MgSiO3 (space group P21/m) by GW (G0W0 from r2SCAN) => computed direct band gap 8.319 eV; vs experimental value: MgSiO3 (enstatite, Pbca): band gap 8.8 eV (300 K, normal-incidence specular reflectance)
In8PAs7 (space group R3m) by HSE06 => computed direct band gap 0.459 eV
Hf2N2S (space group P-3m1, No. 164), +2.25% uniaxial strain along [0001] by PBEsol => computed direct band gap 2.016 eV
Ag3F3O3W (space group R3, No. 146) by HSE06 => computed direct band gap 3.735 eV, direction-averaged hole mass mh (harmonic mean) 2.497 mₑ, Hill shear modulus 8.11 GPa, Young's modulus E in the Hill approximation 22.94 GPa, elastic tensor component C11 71.88 GPa, elastic tensor component C12 50.20 GPa
BaSrTe2 (space group P4/mmm, No. 123), +2% uniaxial strain along [001] by HSE06 => computed direct band gap 2.435 eV
Ge4SSe2Te (space group C2/m, No. 12) by HISS => computed direct band gap 0.582 eV
Cu2SSc2Te3 (space group C2, No. 5), +1.5% biaxial strain in the (100) plane, other dimensions held by r2SCANh+SOC => computed direct band gap 1.139 eV, energy relative to the unstrained structure 4.038 meV per atom, mean in-plane normal stress in the tension-positive convention 1.738 GPa
zinc selenide (space group R3m, No. 160), +1% biaxial strain in the (0001) plane by LC-ωPBE => computed direct band gap 7.090 eV, energy relative to the unstrained structure 2.079 meV per atom, mean in-plane normal stress in the tension-positive convention 1.497 GPa; vs experimental value: unstrained ZnSe (F-43m): band gap 2.58 eV (298 K)
Ca3Bi2 (space group P-3m1) by HSE12s (remark: doubtful: it relaxed to a cell whose proportions differ from the given one's by over 8%) => computed direct band gap 1.036 eV
Cd3Te5Zn2 (space group R3m, No. 160), +3% uniaxial strain along [11-20] by HSEsol => computed direct band gap 1.508 eV, energy relative to the unstrained structure 4.217 meV per atom, uniaxial stress (tension positive) 1.424 GPa; vs experimental value: Zn0.40Cd0.60Te (alloy, F-43m): band gap 1.84 eV (film, 4.5 K, exciton photoluminescence plus binding energy)
Br3ClHgRb2 (space group Cm, No. 8) by LDA => computed direct band gap 2.140 eV
1T-SnSe2 (space group P-3m1), +3% biaxial strain in the (0001) plane by HSE12s => computed direct band gap 1.136 eV; vs experimental value: unstrained SnSe2 (CdI2 type, P-3m1): smallest direct gap 1.97 eV (single crystal, 77 K, allowed direct transitions, optical absorption edge)
MgZn3Te4 (space group P-43m), +1.5% biaxial strain in the (110) plane by optB86b-vdW => computed direct band gap 1.105 eV; vs experimental value: unstrained MgZn3Te4 (alloy, F-43m): band gap 2.4 eV (UV-vis-NIR transmittance)
CsLuO2 (space group P63/mmc, No. 194) by HSE06 => computed direct band gap 4.410 eV
SSeZr (space group R-3m, No. 166) by HSE06+D3(BJ) => computed direct band gap 1.946 eV
Al2PSb (space group R3m, No. 160), -3% biaxial strain in the (10-10) plane by HSE06 => computed direct band gap 0.854 eV
InGa3P4 (space group P3m1), on the lattice of InGa3As4 by HSE06 => computed direct band gap 1.237 eV
GeO8Si2Sn (space group Immm, No. 71) by HSE06 => computed direct band gap 4.596 eV
thortveitite-type scandium pyrogermanate by HSE06 => computed direct band gap 6.364 eV
Mg2O7Ta2 (space group Fd-3m, No. 227) by r2SCAN+D3(BJ)-ATM => computed direct band gap 3.503 eV
IrNaSe2 (space group R3m, No. 160) by HSE06 => computed direct band gap 1.763 eV
AlAsGa3P3 (space group Pm, No. 6) by HSE06 => computed direct band gap 2.063 eV
RbAgBr2 (space group R-3m), on the lattice of RbKBr2 by evGW0@r2SCAN => computed direct band gap 4.617 eV
H2Mg2O3 (space group P-3m1, No. 164), -3% uniaxial strain along [11-20] by N12 => computed direct band gap 4.195 eV
Mo3S4SeTe (space group Cm, No. 8), at 2 GPa by rVV10 => computed direct band gap 1.224 eV
chromium disilicide (space group Fddd, No. 70), +3% biaxial strain in the (001) plane, other dimensions held by GAM (remark: doubtful: the gap is so narrow that the bands may be crossed or inverted) => computed direct band gap 0.554 eV; vs experimental value: unstrained CrSi2 (P6222): smallest direct gap 0.67 eV (optical absorption)
AlAs4GaIn4P2 (space group Cm, No. 8), +1.5% biaxial strain in the (001) plane, other dimensions held by HSE06 => computed direct band gap 0.724 eV, energy relative to the unstrained structure 5.701 meV per atom, mean in-plane normal stress in the tension-positive convention 2.294 GPa
Cl2Cs2I2Mg (space group I4/mmm, No. 139) by LDA => computed direct band gap 3.363 eV
Br6GeScTl (space group P312, No. 149), on the lattice of ScTlGeCl6 by CAM-B3LYP => computed direct band gap 6.075 eV
Cd5S2Se3 (space group R3m, No. 160), -1% biaxial strain in the (0001) plane by vdW-DF2 (remark: doubtful: the gap is so narrow that the bands may be crossed or inverted) => computed direct band gap 0.107 eV
Ge3SSe2 (space group C2/c) by HSE06 => computed direct band gap 0.163 eV
SeTeZn2 (space group P3m1, No. 156), at 0.5 GPa by RS-DDH => computed direct band gap 1.484 eV; vs experimental value: ZnSe0.5Te0.5 (alloy, F-43m) at ambient pressure: band gap 2.12 eV